Compound & Space group & System & experiment & Theory & Mean atomic volume [Å^3/atom] \\
\hline
C13H12N2O2 & P-1 & (001) in-plane biaxial strain of +1.6% & unstrained C13H12N2O2 (P-1): volume 10.06 Å³/atom (298 K, diffraction) & rVV10 & 9.3 \\
AlCdSbSe & R3m & - & - & PET-OMat-S (machine-learned potential) & 29.9 \\
C2H8ClN5O & P-1 & - & volume 9.67 Å³/atom (120 K, diffraction) & HSE06+D3(BJ) & 9.7 \\
LiRuSi2O6 & R3 & - & - & r2SCAN & 8.5 \\